Task: estimate the GGA-PBEsol result for the point defect N_i[0] in titanium(III) nitride (supercell size: 32 atoms).
Answer: density of states within about 0.4 eV of the Fermi level 0.381 states/eV per atom

Measurements on NiSi (Pnma) find a work function of 4.84 eV.
Task: estimate the r²SCAN result for the (100) surface of MnP-type NiSi in Pnma (13.0 Å film).
Answer: work function 4.95 eV

Task: estimate the GLLB-SC result for Ga2AlP3 in P3m1.
Answer: calculated smallest direct gap 2.964 eV

Q: What does GGA-PBEsol give for the (11-20) face of SrGaAl2As in P3m1 (film 8.5 angstroms in thickness)?
A: The ionization potential is 3.46 eV.

Task: estimate the DFT-LDA result for Hf3Ti2SiC6 in P31m.
Answer: density 7.929 g/cm³, mean distance to the nearest neighbour 2.034 Å, lattice constant a 6.279 Å, lattice constant c 4.486 Å, mean distance from Si to its 4 nearest neighbours 1.968 Å and mean distance from Ti to its 4 nearest neighbours 2.136 Å

Experiment gives bulk SiO2 (P42/mnm) an optical gap of 8.75 eV (single crystal, 290 K, optical absorption threshold).
Task: estimate the HSE06@PBE result for the (0001) face of alpha-quartz silicon(IV) oxide (film 7.3 angstroms in thickness).
Answer: calculated smallest direct gap 5.684 eV

Q: What does GGA-PBEsol give for a (001) film of CoPt (about 9 Å thick ({311} on the underlying cubic axes), with Ni for the outermost Pt)?
A: The work function is 4.98 eV.

Q: What does PBE+D3 give for the point defect Sb_Si in cesium silicofluoride in Fm-3m (1 out of 4)?
A: The net spin moment of the cell is 1 μB and the largest spin moment on one atom is 0.159 μB.

When LiNbO3 (rhombohedral, R3c) is measured, the formation enthalpy is -1342 kJ/mol, or -2.782 eV/atom (powder, 298 K, oxide melt solution calorimetry with thermochemical cycle).
Task: estimate the GGA-PBEsol result for lithium metaniobate in C2/m.
Answer: formation energy -2.63 eV/atom

Measurements on ZrO2 (monoclinic, P21/c) find a mean surface energy of 3.4 J/m² (surface enthalpy, anhydrous surface, averaged over facets, calorimetry on nanoparticles).
Q: What does rigid-ion Morse (force field) give for the (100) face of ferroelectric orthorhombic zirconium(IV) oxide (film 7.9 angstroms in thickness)?
A: The surface energy is 2.11 J/m2.

Experimentally, GaAs (F-43m) has a band gap of 1.43 eV (bulk).
Q: What does HSEsol give for gallium monoarsenide?
A: The calculated band gap is 1.19 eV.

Task: estimate the GGA-PBE result for Ti4CN3 in P4/mmm.
Answer: volume 9.7 Å³/atom